Calculated properties

face-centered cubic Ir, +1.6% biaxial strain in the (111) plane by r²SCAN+D3(BJ) -> volume 14.4 Å3/atom [lab value: unstrained Ir (Fm-3m): volume = 14.15 Å³/atom (diffraction)]
α-MgH2 in P42/mnm, at 1.5 GPa by PET-OMAD-S (machine-learned potential) -> volume 9.8 Å3/atom [lab value: MgH2 (P42/mnm) at ambient pressure: volume = 10.27 Å³/atom (diffraction)]
Sn3SeTe2 in No. 164 by DFT-r2SCAN -> volume 30.5 Å3/atom
Cs2H2SeS in No. 6 by DFT-r2SCAN -> volume 32.8 Å3/atom
orthorhombic WP2, +2% biaxial strain in the (001) plane by PET-OMAD-S (machine-learned potential) -> volume 14.9 Å3/atom [lab value: unstrained WP2 (Cmc21): volume = 14.64 Å³/atom (diffraction)]
CdCN2 in R-3m by r²SCAN+SOC -> volume 8.8 Å3/atom
MgNbPt2 in No. 123 by DFT-PBEsol -> volume 15.6 Å3/atom
GeTe3 in P4/mmm by DFT-r2SCAN -> volume 29.9 Å3/atom
LaCuO2 in No. 194 by PBEsol+D3(BJ) -> volume 17.3 Å3/atom [lab value: LaCuO2 (R-3m): volume = 18.10 Å³/atom (diffraction)]
MgCu2GeTe4 in No. 121, at 8 GPa by vdW-DF-cx -> volume 25.7 Å3/atom
La2ScInO6 in R-3 by SevenNet-0+D3(BJ) (machine-learned potential) -> volume 13.7 Å3/atom
Zr3N2 in R-3m, at 1.5 GPa by DFT-PBEsol -> volume 14.1 Å3/atom
MgCd2ZnTe4 in I-4 by DFT (LDA) -> volume 31.3 Å3/atom
SrBi2S6 in No. 162, +2% uniaxial strain along [1-100] by DFT-r2SCAN -> volume 28.2 Å3/atom
AlGaNP in No. 1, +2.25% uniaxial strain along [100] by DFT-PBEsol -> volume 15.3 Å3/atom
double perovskite Ba2ZnWO6 by DFT-r2SCAN -> volume 13.4 Å3/atom [lab value: volume = 13.37 Å³/atom (diffraction)]